Calculated properties

Within WC, SrIn2Se4 (space group I422) (on the lattice of CaIn2Se4) is found to have a calculated smallest direct gap of 1.761 eV.
Within PET-MAD-S 1.6 (machine-learned potential), orthorhombic ordered Zr1.5Hf0.5N (space group Amm2) is found to have a bulk modulus of 162 GPa.
tetragonal AlIn2 (space group P4/mmm) was studied in PBEsol, where its resistivity times mean free path, ρλ (along c) equals 7.484 10⁻¹⁶ Ω m².
rhombohedral In2Te (space group R-3m) (at 8 GPa) was studied in PBEsol (remark: without LO-TO splitting), where its top optical phonon equals 163 cm-1.
Within r2SCAN, tetragonal Zn4Hg3Se7 (space group I-4m2) (on the lattice of Hg3Zn4S7) is found to have a mean distance to the nearest neighbour of 2.392 Å and a mean distance from the Se site to its 4 nearest neighbours of 2.435 Å.
Within OFR2, cubic CrW3 (space group Fm-3m) (remark: doubtful) is found to have a mean Fermi velocity of 3.945 10⁵ m/s.
Within vdW-DF2, In3Al2As4Sb (space group R3m) is found to have a volume of 30.7 Å³/atom.
monoclinic AuGeTaO5 (space group C2/c) was studied in r2SCAN (remark: without LO-TO splitting), where its top optical phonon equals 928 cm-1.
Within r2SCAN, KBiSSe (space group R3m) is found to have a mean electron mass of 0.23 m_e.
orthorhombic AuPdCuLa (space group Pmmm) was studied in LDA, where its calculated band gap equals 0.00 eV.
trigonal Sn2HfS3Se3 (space group P3m1) was studied in rVV10, where its mean electron mass equals 0.45 m_e.
trigonal MoNbSSe3 (space group P3m1) was studied in optPBE-vdW (remark: without LO-TO splitting), where its top optical phonon equals 399 cm-1.
orthorhombic boron monosulfide (space group Fmm2) was studied in rVV10, where its volume equals 14.0 Å³/atom.
Within PBEsol, BaMg2AgGa (space group I4mm) (remark: doubtful: it relaxed to a cell whose proportions differ from the given one's by over 8%) is found to have a bulk modulus of 40 GPa.
Sc6WO12 (space group R-3) was studied in DD-RSH-CAM, where its calculated band gap equals 5.63 eV.
Within rVV10, trigonal Ti3S2Se3Te (space group P3m1) is found to have a density of states within about 0.2 eV of the Fermi level of 0.387 states/eV per atom.
BaSrAuBi (space group F-43m) was studied in PBEsol+D3(BJ) (remark: doubtful: the gap is so narrow that the bands may be inverted), where its mean electron mass equals 0.10 m_e.
monoclinic ordered MgSiP1.5As0.5 (space group C2) was studied in GW (G0W0 from LDA), where its calculated band gap equals 1.87 eV.
Ta (space group Im-3m) (+2% uniaxial strain along [001], other dimensions held) was studied in BEEF-vdW, where its density of states within about 0.2 eV of the Fermi level equals 1.416 states/eV per atom, its mean Fermi velocity equals 5.582 10⁵ m/s, its Drude plasma energy (mean over directions) equals 8.395 eV, its Drude plasma energy (in the basal plane) equals 8.469 eV, its Drude plasma energy (along c) equals 8.245 eV and its resistivity times mean free path, ρλ (mean over directions) equals 4.445 10⁻¹⁶ Ω m². Measurements on unstrained Ta (Im-3m) find a plasma energy of 7.2 eV (295 K, Drude fit).
Hf2Zr2C (space group P4/mmm) was studied in BEEF-vdW, where its volume equals 19.4 Å³/atom.
orthorhombic Pt3Cs2Se4 (space group Fmmm) was studied in PBEsol, where its volume equals 28.8 Å³/atom.
Within SevenNet-0 (machine-learned potential), cubic Au5Er (space group F-43m) is found to have a bulk modulus of 114 GPa.
orthorhombic sodium phosphanide (space group Imm2) was studied in PET-MAD-S 1.6 (machine-learned potential), where its lowest optical phonon at the zone centre (negative if imaginary) equals 117.5 cm⁻¹.
Within r2SCAN, orthorhombic InAl2Y6Mg3 (space group Immm) is found to have a density of 4.205 g/cm³, a mean distance to the nearest neighbour of 3.186 Å, a lattice constant a of 5.241 Å, a lattice constant b of 7.428 Å, a lattice constant c of 15.73 Å and a mean distance from Al to its 8 nearest neighbours of 3.190 Å.